DFT results

Pd2AuCu2 in C2/m by rev-vdW-DF2 -> atomic volume 14.4 Å3/atom
Mg2ScCu in F-43m by DFT (PBEsol) -> E_f -0.06 eV per atom
Nb4Ni in Fmmm by HSE06 hybrid DFT -> theoretical bandgap 0.00 eV
RbO2Cl in C2/c by HSE06 hybrid DFT -> theoretical bandgap 4.70 eV
AgIn2PS2 in I-4m2 by DFT (PBEsol) (remark: without LO-TO splitting) -> top zone-centre optical mode 322 cm⁻¹
GaAl5P5Sb in P3m1, on the lattice of GaAl5As5Sb by DFT-LDA -> theoretical bandgap 0.00 eV
ordered GaAs0.75Sb0.25 in Amm2 by r2SCAN meta-GGA -> lowest q = 0 optical phonon frequency ν_opt (minus sign if imaginary) 47.88 cm⁻¹, mean κ_lat (T = 300 K) 25.30 W/mK, orientation-averaged phonon thermal conductivity at 300 K for isotopically pure material 25.83 W/mK
chalcopyrite ZnGeP2 in I-42d by PBE0 -> atomic volume 20.1 Å3/atom; vs expt.: volume 20.05 Å³/atom (diffraction)
Ga4B2As3Sb3 in P3m1, (0001) plane strained biaxially by +1.5% by r2SCAN meta-GGA -> atomic volume 23.2 Å3/atom
hexagonal MnCoGe in P6_3/mmc, +3% [11-20] uniaxial strain by HSE03 -> total magnetic moment per atom 1.62 μB per atom; vs expt.: unstrained MnCoGe (Ni2In type, P63/mmc): saturation moment per atom 0.9 μB
W2GaC in P6_3/mmc by optB88-vdW -> density of states within about 0.2 eV of the Fermi energy 0.557 states/eV per atom
rock salt CdSe by DFT (PBEsol) -> aggregate compressional wave velocity VP 3.981 km s⁻¹, isotropic aggregate VS 2.064 km s⁻¹, ΘD (elastic) 244.1 K; vs expt.: CdSe (P63mc): longitudinal speed of sound 3.63 km/s, transverse speed of sound 1.54 km/s (300 K), Debye temperature 181 K